DFT results

| formula | symmetry | system | theory | result | experiment |
|---|---|---|---|---|---|
| tellurium (Te) | P3₁21, #152 | - | optB88-vdW | volume 34.7 Å³/atom | volume = 34.00 Å³/atom (diffraction) |
| Ag2ZrCl6 | R-3 | -2% biaxial strain in the (0001) plane | r2SCAN+rVV10 | volume 23.7 Å³/atom | - |
| Na4Au2PSb | Amm2 | - | DFT (LDA) | formation energy -0.44 eV/atom | - |
| NaGeSb | P63mc | +2% biaxial strain in the (0001) plane, other dimensions held | hybrid DFT (HSE06) | calculated band gap 0.32 eV | - |